Nd2(C4H4O4)2(C2O4)·2H2O (P-1): calculated and measured properties

### Volume
| source | value | notes |
|---|---|---|
| r2SCAN+rVV10 | 9.71 Å³/atom | calculated |
| expt. | 10.14 Å³/atom | 291 K, diffraction |